Task: estimate the DFT-PBEsol result for Ta<sub>3</sub>As<sub>5</sub> (Pmmm) (under an applied pressure of 12 GPa).
Answer: volume per atom 15.8 Å^3/atom

Q: What does DFT-PBEsol give for D019 Ti<sub>3</sub>Ga ([11-20] axis strained uniaxially by +1.5%)?
A: The volume per atom is 15.8 Å^3/atom.
When unstrained Ti3Ga (P63/mmc) is measured, the volume is 16.54 Å³/atom (diffraction).

Task: estimate the PET-OMAD-S (machine-learned potential) result for SrNi<sub>2</sub>As<sub>2</sub> (I4/mmm).
Answer: volume per atom 17.2 Å^3/atom

Q: What does DFT (LDA) give for Sn<sub>2</sub>SiGe<sub>3</sub> (Imm2)?
A: The volume per atom is 24.9 Å^3/atom.

Q: What does MACE-MPA-0+D3(BJ) (machine-learned potential) give for MgCd<sub>2</sub>HgTe<sub>4</sub> (Cm)?
A: The volume per atom is 34.7 Å^3/atom.

Q: What does PBE+D3(BJ) give for HfSSe (Pm) ((001) plane strained biaxially by -0.5%)?
A: The volume per atom is 22.7 Å^3/atom.

Q: What does rev-vdW-DF2 give for W3MoS5Se3 (P3m1)?
A: The volume per atom is 18.9 Å^3/atom.

Task: estimate the DFT-PBEsol result for Ga4In3Sb7 (R3m).
Answer: volume per atom 31.2 Å^3/atom

Q: What does DFT-PBEsol give for Ta<sub>2</sub>Ga<sub>3</sub> (P4/m)?
A: The volume per atom is 15.9 Å^3/atom.

Q: What does PET-OMat-S (machine-learned potential) give for Cd<sub>2</sub>CrO<sub>4</sub> (I4/mmm) (under an applied pressure of 10 GPa)?
A: The volume per atom is 11.4 Å^3/atom.

Task: estimate the PET-MAD-S 1.6 (machine-learned potential) result for Cu<sub>2</sub>InN (Cmcm).
Answer: volume per atom 16.7 Å^3/atom

Task: estimate the PET-OMAD-S (machine-learned potential) result for NbSiO<sub>4</sub> (Cmmm) (under an applied pressure of 3 GPa).
Answer: volume per atom 9.6 Å^3/atom

Task: estimate the MACE-MPA-0 (machine-learned potential) result for Mo5B2Si (I4/mcm).
Answer: volume per atom 12.6 Å^3/atom
In the lab, it shows a volume of 12.46 Å³/atom (diffraction).

Q: What does DFT-PBE give for LaYAl<sub>2</sub>O<sub>6</sub> (P4/mmm) ((001) plane strained biaxially by +1.5%)?
A: The volume per atom is 10.9 Å^3/atom.

Q: What does PW91 give for W3Mo (C2/m) (Immm order)?
A: The volume per atom is 16.1 Å^3/atom.

Task: estimate the DFT-PBEsol result for Pb<sub>2</sub>MgSSe<sub>2</sub> (Immm) ((010) plane strained biaxially by +2%).
Answer: volume per atom 26.0 Å^3/atom

Task: estimate the PET-OMat-S (machine-learned potential) result for YScInN<sub>3</sub> (P-3m1) (P-3m1-type order, 33% pairs of dissimilar atoms).
Answer: volume per atom 13.1 Å^3/atom

Task: estimate the DFT-PBE result for B<sub>2</sub>AsSb (P-4m2) ((001) plane strained biaxially by -1%).
Answer: volume per atom 15.8 Å^3/atom

Task: estimate the MACE-MPA-0 (machine-learned potential) result for MgNbO<sub>3</sub> (Pm-3m).
Answer: volume per atom 12.9 Å^3/atom

Task: estimate the DFT-r2SCAN result for In<sub>2</sub>GaP<sub>3</sub> (I-4m2) ((001) plane strained biaxially by -1%).
Answer: volume per atom 23.6 Å^3/atom

Task: estimate the SevenNet-0 (machine-learned potential) result for Ta<sub>2</sub>GeSi<sub>3</sub> (Amm2).
Answer: volume per atom 15.5 Å^3/atom

Task: estimate the EAM (force field) result for Fe2Pt2PdNi (Cm) (+3.6% uniaxial strain along [100]).
Answer: volume per atom 12.9 Å^3/atom

Q: What does MACE-MPA-0 (machine-learned potential) give for antiperovskite La<sub>3</sub>InN (Pm-3m) ((001) plane strained biaxially by -2%)?
A: The volume per atom is 26.1 Å^3/atom.
Experiment gives unstrained La3InN (Pm-3m) a volume of 26.96 Å³/atom (diffraction).

Q: What does DFT-PBE give for Ga<sub>2</sub>Al<sub>2</sub>N<sub>2</sub>AsP (P2) ((001) plane strained biaxially by +0.5%)?
A: The volume per atom is 16.1 Å^3/atom.